DFT results

PBEsol gives TiTa (space group Cmmm) (under uniaxial strain of +3% in the [100] direction) a lattice constant a of 3.330 Å, a lattice constant b of 4.531 Å, a lattice constant c of 4.533 Å, a density of 11.11 g/cm³, a mean distance to the nearest neighbour of 2.812 Å and a shortest distance from Ta to its first shell of neighbours of 2.812 Å. r2SCAN gives WMo2N3 (space group P6_3/mmc) a lattice constant a of 2.850 Å, a lattice constant c of 17.14 Å, a density of 11.51 g/cm³, a mean distance to the nearest neighbour of 2.171 Å, a shortest distance from N to its first shell of neighbours of 2.170 Å and a longest distance from N to its first shell of neighbours of 2.195 Å. PBEsol gives Cd2SeTe (space group P3m1) a lattice constant a of 4.433 Å, a lattice constant c of 7.256 Å, a density of 5.800 g/cm³, a mean distance to the nearest neighbour of 2.675 Å and a shortest distance from Cd to another atom of 2.630 Å. PBEsol gives RuRhCo2Al4 (space group Pmm2) (under uniaxial strain of +1.6% in the [010] direction) a lattice constant a of 2.913 Å, a lattice constant b of 4.161 Å, a lattice constant c of 16.32 Å, a density of 7.216 g/cm³, a mean distance to the nearest neighbour of 2.478 Å and a shortest distance from Rh to its first shell of neighbours of 2.505 Å. PBE+U predicts that NaLaCo6O8 (space group Pm-3) has a lattice constant a of 5.729 Å. When CdS (cubic, F-43m) at ambient pressure is measured, a = 5.832 Å (300 K) and the density is 4.82 g/cm³. PBEsol gives hawleyite (cadmium monosulfide) (P = 1 GPa) a lattice constant a of 5.803 Å, a density of 4.911 g/cm³, a mean distance to the nearest neighbour of 2.513 Å, a shortest distance from S to its first shell of neighbours of 2.513 Å, a longest distance from S to its first shell of neighbours of 2.513 Å and a change in volume of -1.617 %. PBEsol gives Ta3SbO10 (space group P4mm) a lattice constant a of 5.269 Å, a lattice constant c of 9.410 Å, a density of 5.242 g/cm³ and a mean distance to the nearest neighbour of 1.902 Å. PBEsol gives RbCuAlN2 (space group P-4m2) a lattice constant a of 3.641 Å, a lattice constant c of 6.231 Å, a density of 4.100 g/cm³, a mean distance to the nearest neighbour of 2.171 Å, a shortest distance from Cu to its first shell of neighbours of 1.965 Å and a longest distance from Cu to its first shell of neighbours of 1.965 Å. r2SCAN gives ZnMgSSe (space group P3m1) (P = 1.5 GPa) a lattice constant a of 3.983 Å, a lattice constant c of 6.467 Å, a density of 3.751 g/cm³, a mean distance to the nearest neighbour of 2.377 Å and a mean distance from the Mg site to its 4 nearest neighbours of 2.455 Å. PBE+D3(BJ) gives WMoSe2Te2 (space group P2_1/m) (under uniaxial strain of +0.75% in the [100] direction) a lattice constant a of 6.305 Å, a lattice constant b of 3.300 Å, a lattice constant c of 13.21 Å, a density of 8.488 g/cm³, a mean distance to the nearest neighbour of 2.611 Å and a shortest distance from Se to its first shell of neighbours of 2.501 Å. PBE gives HfZrNb2O8 (space group P2/m) (under uniaxial strain of +1.6% in the [001] direction) a lattice constant a of 6.136 Å, a lattice constant b of 3.549 Å, a lattice constant c of 6.293 Å, a density of 7.495 g/cm³, a mean distance to the nearest neighbour of 2.173 Å and a shortest distance from Nb to its first shell of neighbours of 2.161 Å. PBE predicts that Si4Ge3C (space group P-43m) has a lattice constant a of 5.300 Å, a density of 3.818 g/cm³ and a mean distance to the nearest neighbour of 2.169 Å. rev-vdW-DF2 gives PbSiCSn (space group R3m) a lattice constant a of 3.309 Å, a lattice constant c of 52.84 Å, a density of 7.279 g/cm³, a mean distance to the nearest neighbour of 2.390 Å, a shortest distance from Si to its first shell of neighbours of 1.835 Å and a longest distance from Si to its first shell of neighbours of 1.993 Å. PBEsol gives Li3Ni3AgO8 (space group R-3m) (+2% biaxial strain in the (0001) plane) a lattice constant a of 5.958 Å, a lattice constant c of 13.96 Å, a density of 5.026 g/cm³, a mean distance to the nearest neighbour of 1.963 Å, a shortest distance from Ni to its first shell of neighbours of 1.892 Å and a longest distance from Ni to its first shell of neighbours of 2.092 Å. PBE+D3(BJ) predicts that zinc silicon nitride (ZnSiN2) (space group R3m) (-0.8% equibiaxial strain in (0001)) has a lattice constant a of 3.035 Å, a lattice constant c of 15.62 Å, a density of 4.855 g/cm³, a mean distance to the nearest neighbour of 1.774 Å, a shortest distance from N to its first shell of neighbours of 1.647 Å and a longest distance from N to its first shell of neighbours of 2.095 Å. PBE+U predicts that La3FePbO8 (space group Cmcm) has a lattice constant a of 6.095 Å, a lattice constant b of 17.90 Å and a lattice constant c of 7.498 Å. PBE gives Fe2PtNi9 (space group P4/mmm) a lattice constant a of 3.585 Å, a lattice constant c of 10.71 Å, a density of 10.07 g/cm³, a mean distance to the nearest neighbour of 2.494 Å, a shortest distance from Pt to its first shell of neighbours of 2.535 Å and a longest distance from Pt to its first shell of neighbours of 2.602 Å. PBEsol predicts that TiSiC2 (space group P63mc) has a lattice constant a of 3.221 Å, a lattice constant c of 10.29 Å, a density of 3.591 g/cm³ and a mean distance to the nearest neighbour of 1.913 Å. PBEsol predicts that HfTi3Si4 (space group Pmmm) (-1% equibiaxial strain in (010)) has a lattice constant a of 3.624 Å, a lattice constant b of 4.320 Å, a lattice constant c of 7.532 Å, a density of 6.117 g/cm³, a mean distance to the nearest neighbour of 2.594 Å and a shortest distance from Hf to its first shell of neighbours of 2.666 Å. PBE+D3(BJ) predicts that TaPt3Se8 (space group P2/m) (+3.6% biaxial strain in the (100) plane) has a lattice constant a of 5.125 Å, a lattice constant b of 3.824 Å, a lattice constant c of 13.12 Å, a density of 9.027 g/cm³, a mean distance to the nearest neighbour of 2.553 Å and a shortest distance from Se to its first shell of neighbours of 2.530 Å. In the lab, unstrained Sb2Te3 (R-3m) shows a density of 6.57 g/cm³. In the lab, unstrained Sb2Te3 (trigonal, quintuple-layer structure, R-3m) shows a = 4.264, c = 30.458 Å. PBE+D3(BJ) predicts that diantimony tritelluride (Sb2Te3) (space group R-3m) (+2% equibiaxial strain in (0001)) has a lattice constant a of 4.360 Å, a lattice constant c of 29.18 Å, a density of 6.496 g/cm³, a mean distance to the nearest neighbour of 3.054 Å, a shortest distance from Sb to its first shell of neighbours of 3.026 Å and a longest distance from Sb to its first shell of neighbours of 3.168 Å. PBEsol predicts that HfNbN2 (space group P4/mmm) has a lattice constant a of 3.138 Å, a lattice constant c of 4.440 Å, a density of 11.37 g/cm³ and a mean distance to the nearest neighbour of 2.219 Å. rev-vdW-DF2 gives MgPb3O4 (space group I4mm) (+1.5% equibiaxial strain in (001)) a lattice constant a of 5.778 Å, a lattice constant c of 9.345 Å, a density of 7.556 g/cm³, a mean distance to the nearest neighbour of 2.151 Å, a shortest distance from Pb to its first shell of neighbours of 2.356 Å and a longest distance from Pb to its first shell of neighbours of 2.365 Å. PBEsol predicts that Zn2SSe (space group P3m1) (+2% equibiaxial strain in (0001)) has a lattice constant a of 3.963 Å, a lattice constant c of 18.85 Å, a density of 4.698 g/cm³, a mean distance to the nearest neighbour of 2.372 Å, a shortest distance from Zn to its first shell of neighbours of 2.322 Å and a longest distance from Zn to its first shell of neighbours of 2.453 Å. PBEsol predicts that KNa2Cl3 (space group Immm) has a lattice constant a of 4.072 Å, a lattice constant b of 5.898 Å, a lattice constant c of 12.34 Å, a density of 2.145 g/cm³, a mean distance to the nearest neighbour of 2.814 Å and a shortest distance from K to its first shell of neighbours of 2.949 Å. PBEsol predicts that CoCu (space group Cmmm) (P = 10 GPa) has a lattice constant a of 2.577 Å, a lattice constant b of 3.966 Å, a lattice constant c of 4.092 Å, a density of 9.725 g/cm³, a mean distance to the nearest neighbour of 2.365 Å and a shortest distance from Cu to its first shell of neighbours of 2.365 Å. PBE gives S (space group P3221) (remark: doubtful) a lattice constant a of 5.164 Å. PBE+D3(BJ) predicts that ZnSn3O4 (space group P4mm) has a lattice constant a of 5.409 Å, a lattice constant c of 4.658 Å, a density of 5.917 g/cm³, a mean distance to the nearest neighbour of 2.096 Å, a shortest distance from Zn to its first shell of neighbours of 2.017 Å and a longest distance from Zn to its first shell of neighbours of 2.017 Å. PBEsol gives MnFeCo2Ni4 (space group C2/m) (under uniaxial strain of -2.4% in the [001] direction) a lattice constant a of 8.559 Å, a lattice constant b of 4.914 Å, a lattice constant c of 4.833 Å, a density of 9.161 g/cm³, a mean distance to the nearest neighbour of 2.417 Å and a shortest distance from Mn to its first shell of neighbours of 2.417 Å. As measured, SrTiO3 (Pm-3m) has a = 3.905 Å (cubic perovskite, bulk) and a density of 5.13 g/cm³ (synthetic). PBEsol gives tausonite (strontium titanium trioxide) a lattice constant a of 3.899 Å, a density of 5.141 g/cm³ and a mean distance to the nearest neighbour of 2.111 Å. Measurements on unstrained AlH3 (R-3c) find a = 4.449, c = 11.804 Å (powder). PBE gives AlH3 (space group R-3c) (-1.6% biaxial strain in the (0001) plane) (remark: doubtful) a lattice constant a of 4.419 Å. PBE gives GeSi2 (space group Cm) (P = 4 GPa) a lattice constant a of 14.40 Å, a lattice constant b of 3.862 Å, a lattice constant c of 9.237 Å, a density of 3.467 g/cm³, a mean distance to the nearest neighbour of 2.354 Å and a shortest distance from Si to its first shell of neighbours of 2.329 Å.